CuSnP2 [I-42d] by PET-OMAD-S (machine-learned potential) -> formation energy -0.01 eV per atom
fluorite-type CoSi2, (110) surface, 5.6 Å film by DFT-PBEsol -> mean distance to the nearest neighbour 2.278 Å, distance between the film's outermost nuclei 3.775 Å, shortest distance between two atoms 2.263 Å
Li2AgSn [F-43m] by DFT-PBE -> volume 17.9 Å³ per atom; vs observed: volume = 17.58 Å³/atom (diffraction)
GeSi5P7N [Pm] by DFT-PBE -> formation energy -0.20 eV per atom